Simulation summary

Compound, Space group, System, Functional, Result, experimental value
Sr2CaPBi, P4/mmm, at 3 GPa, DFT-HSE06, lattice parameter a 5.609 Å; c-axis lattice parameter 5.300 Å; crystallographic density D_x 4.534 g/cc; average distance from each atom to its closest neighbor 2.953 Å; shortest Ca–neighbor distance in the first coordination shell 2.650 Å; longest Ca–neighbour distance in the first coordination sphere 2.650 Å, -
skutterudite LaOs₄As₁₂, -, uniaxial [111] strain of -2.4%, DFT-r2SCAN, lattice parameter a 8.548 Å; crystallographic density D_x 9.572 g/cc; average distance from each atom to its closest neighbor 2.494 Å; shortest Os–neighbor distance in the first coordination shell 2.442 Å; longest Os–neighbour distance in the first coordination sphere 2.461 Å; avg. transverse strain ε_T 0.645 %, "unstrained LaOs4As12 (Im-3): a = 8.542 Å (single crystal, 295 K, single-crystal X-ray diffraction)"